According to SevenNet-l3i5+D3(BJ) (machine-learned potential), Mo4S6SeTe (Pm) has a V/N of 18 Å^3/atom. According to DFT-PBEsol, MgZn2S3 (P3m1) has a V/N of 20 Å^3/atom. According to DFT-r2SCAN, GaAlPSb (Pmm2) has a V/N of 24 Å^3/atom. According to r2SCAN+D3(BJ), Mg2SSe (P3m1) has a V/N of 24 Å^3/atom. At the DFT-PBEsol level, Cu3TaSe3S (R3m) ((11-20)-plane biaxial strain: +1.5%) shows a V/N of 22 Å^3/atom. At the PET-OMat-S (machine-learned potential) level, Mg14ZnSn (Amm2) shows a V/N of 22 Å^3/atom. At the DFT-r2SCAN level, MgCo6P4 (P-6m2) shows a V/N of 11 Å^3/atom. When it is measured, the volume is 11.62 Å³/atom (diffraction). According to DFT-r2SCAN, face-centered cubic Pd has a V/N of 15 Å^3/atom. Experiment gives it a volume of 14.75 Å³/atom (diffraction). At the PET-OMat-S (machine-learned potential) level, CuZnO2 (P3m1) (at 12 GPa) shows a V/N of 11 Å^3/atom. According to PET-OMat-S (machine-learned potential), RuCoGa2 (P4/mmm) (at 6 GPa) has a V/N of 13 Å^3/atom. According to PET-MAD-S 1.6 (machine-learned potential), Si7C (P3m1) (+1.6% strain applied along the [11-20] axis) has a V/N of 18 Å^3/atom. At the PET-OMat-S (machine-learned potential) level, MnFeIr3Ni3 (P-4m2) shows a V/N of 13 Å^3/atom. At the PET-OMat-S (machine-learned potential) level, CoCuSnBi (P3m1) shows a V/N of 19 Å^3/atom. According to DFT-r2SCAN, FeSi-type OsSi ((111)-plane biaxial strain: +1%) has a V/N of 14 Å^3/atom. Experiment gives unstrained OsSi (P213) a volume of 13.22 Å³/atom (diffraction). At the MACE-MPA-0 (machine-learned potential) level, MnFe2Ni3 (P2/m) ((001)-plane biaxial strain: +1%) shows a V/N of 12 Å^3/atom. At the MACE-MPA-0 (machine-learned potential) level, rutile TiO2 (P42/mnm) (at 4.5 GPa) shows a V/N of 10 Å^3/atom. In the lab, TiO2 (P42/mnm) at ambient pressure shows a volume of 10.39 Å³/atom (diffraction).